formula & symmetry & system & observed & theory & remark & calculated VBM–CBM gap [eV] \\
\hline
Sn$_{2}$Ge$_{2}$Se$_{3}$Te & Pm & - & - & LDA (VWN) & - & 0.50 \\
1T-SnSSe & - & two-dimensional crystal, 2 layers & SnSSe (alloy, P-3m1): band gap = 1.59 eV (nanostructure, diffuse reflectance) & HSE06@PBE & - & 1.46 \\
(001) rock-salt magnesium telluride surface & - & 11.9 Å film & bulk MgTe (phase not stated): band gap = 3.6 eV & PBE+D3 & - & 0.79 \\
ZnTiO3 & Pna21 & (010) surface, 10.2 Å film & bulk ZnTiO3 (R-3): band gap = 3.06 eV & HSE06 & - & 4.24 \\
3R-molybdenum(IV) telluride & - & - & MoTe2 (2H hexagonal, P63/mmc): band gap = 0.83 eV & GLLB-SC & - & 1.20 \\
Sr2ZrTiO6 & P4mm & - & - & HSE06 & - & 4.05 \\
TiRh & R$\bar{3}$m & - & TiRh (phase not stated): band gap = 0 eV (a metal, no gap) & vdW-DF-cx & - & 0.00 \\
(110) theta-aluminum(III) oxide surface & - & 5.7 Å film & bulk Al2O3 (θ, C2/m): band gap = 7.4 eV & r2SCAN & - & 4.61 \\
Tl$_{3}$AsSeS$_{2}$ & Cm & - & - & PBE & - & 1.00 \\
TaNbN2 & P-3m1 & (10-10) surface, 10.0 Å film & - & WC & - & 0.00 \\
(010) tin(IV) oxide surface & Pbca & 4.8 Å film & bulk SnO2 (P42/mnm): band gap = 3.5 eV (approximate) & PBE+D3 & - & 2.43 \\
Au$_{5}$Ag & - & film, in (110) orientation,, about 8 Å thick ({210} on the underlying cubic axes) & - & r2SCAN & - & 0.00 \\
Al6P3Sb2As & Pm & - & - & HSEsol & - & 1.29 \\
NiFe & - & film, in (110) orientation,, about 9 Å thick ({100} on the underlying cubic axes), with Mn for the outermost Fe & - & PW91 & - & 0.00 \\
Bi$_{2}$SeS$_{2}$ & Pnma & - & - & r2SCAN & - & 1.48 \\
ordered AlTe$_{0.5}$Se$_{0.5}$ & - & two-dimensional crystal & - & PBEsol & - & 1.46 \\
YGaPb & P-62m & (10-10) surface, 6.6 Å film & - & LDA & - & 0.00 \\
(001) titanium(IV) oxide-II surface & - & 4.9 Å film & TiO2 (Pbcn): band gap = 3.18 eV (powder, nanostructure, valence-loss EELS and UV-VIS diffuse reflectance) & HSE06 & - & 4.03 \\
tungsten monophosphide & - & film, in (100) orientation,, about 9 Å thick, with N for the outermost P & - & PBE & - & 0.00 \\
(11$\bar{2}$0) HgSbTe$_{2}$ surface & P$\bar{6}$m2 & 10.3 Å film & - & PBE & - & 0.00 \\
Sc4SeTe5 & Cm & sheet, 1 layer & - & rVV10 & - & 0.42 \\
(100) Li$_{2}$AgAlN$_{2}$ surface & Pmn2$_{1}$ & 8.0 Å film & - & PBE & doubtful: the cells may differ in a second way, such as a distortion that only some of them made, so their differences needn't come from the stated change & 1.20 \\
NbMoReS$_{6}$ & Cm & two-dimensional crystal, 1 layer & - & r2SCAN+D3(BJ) & - & 1.22 \\
SnSi$_{2}$Ge$_{3}$ & I$\bar{4}$m2 & - & - & PBE & doubtful: the gap is so narrow that the bands may be crossed or inverted & 0.14 \\